Simulation summary

DFT-HSE06 predicts that neutral V_Mg (site 2 of 3) in Mg₅MnS₆ (space group C2/m) (36-atom cell) has a calculated largest E_g near the Fermi energy of 1.912 eV, a calculated E_gap (HOMO-LUMO) of 0.803 eV, a net spin magnetic moment per cell of 13 Bohr magnetons and a largest local magnetic moment (spin contribution) of 4.570 Bohr magnetons.

DFT-PBEsol gives neutral V_Nb in Hf₂Ta₂NbC₅ (space group I4/mmm) (50-atom cell) a density of electronic states g(E) within roughly 0.4 eV on either side of the Fermi level of 0.238 states/eV per atom.

DFT (LDA) predicts that the (010) surface of Ba2SnGe (space group Amm2) (7.7 Å film) has a calculated E_gap of 0.0 eV.

SevenNet-0 (machine-learned potential) gives Ta₅Pd (space group P4/mmm) a cell volume per atom of 18 Å^3/atom.

AM05 gives Ta_Sc in B1 scandium monosulfide (1 in 16) a density of electronic states g(E) within roughly 0.4 eV on either side of the Fermi level of 0.578 states/eV per atom.

DFT-HSE06 predicts that Ni₇Cu₃ (space group C2/m) (remark: doubtful: it includes the strain energy of another functional's geometry) has a formation energy per atom of 0.0 eV per atom.

DFT-r2SCAN predicts that Zn_Cu in Pt₇Cu (space group Fm-3m) (1 in 4) has a cell parameter a of 7.812 Å, an average bond length at the dopant site (12 nearest neighbors) of 2.767 Å and a relative change in volume per atom of 0.263 %.

MACE-MPA-0 (machine-learned potential) predicts that neutral Nᵢ in VNi₂Ga (space group P6₃/mmc) (32-atom cell, from the pure elements) has an E_f of -0.5 eV.

optB88-vdW predicts that Sc₂IrCo₃ (space group R-3m) has a density of electronic states g(E) within roughly 0.4 eV on either side of the Fermi level of 1.247 states/eV per atom.

DFT-PBEsol gives neutral V_Zn (site 2 of 4) in ordered Cd₀.₅Zn₀.₅S₀.₅Se₀.₅ (space group R3m) (48-atom cell) (remark: doubtful: the moment doesn't fit the electron count, so bands are partly filled on this k-mesh) a net spin magnetic moment per cell of 0.750 Bohr magnetons and a largest local magnetic moment (spin contribution) of 0.188 Bohr magnetons.

r2SCAN-L predicts that neutral V_Au in AuCu₃ (space group P6₃/mmc) (24-atom cell) has a density of electronic states g(E) within roughly 0.4 eV on either side of the Fermi level of 0.325 states/eV per atom.

DFT-HSE06 predicts that the (11-20) surface of RbGaSbH (space group P3m1) (10.9 Å film) has a calculated min. direct gap of 2.275 eV.

DFT-PBEsol predicts that Cd₅Zn₂S₇ (space group Cm) (remark: doubtful: it relaxed to a cell whose proportions differ from the given one's by over 8%) has a calculated largest E_g near the Fermi energy of 1.189 eV and a calculated E_gap (HOMO-LUMO) of 1.189 eV.

r2SCAN+rVV10 predicts that Cl_S (site 2 of 4) in MnSb₂S₄ (space group P-1) (1 in 16) (remark: not the ground state) has a substitution energy E_sub of 0.4 eV.

DFT-PBEsol gives neutral V_Al (site 1 of 3) in YGaAl₆N₈ (space group P-42m) (32-atom cell) (remark: doubtful: the cell, or its vacuum, may be too small for this result) a net spin magnetic moment per cell of 1 Bohr magnetons and a largest local magnetic moment (spin contribution) of 0.352 Bohr magnetons.

HSE12 gives PdSe2 (space group Pa-3) a calculated E_gap of 0.0 eV. Experiment gives PdSe2 (Pbca) a band gap of 0.4 eV (powder, resistivity).